Benchmark for RbAu3Ga2 (Pnma)

### Volume
| source | value | notes |
|---|---|---|
| r2SCAN | 22.21 Å³/atom | calculated |
| lab | 21.82 Å³/atom | 293 K, diffraction |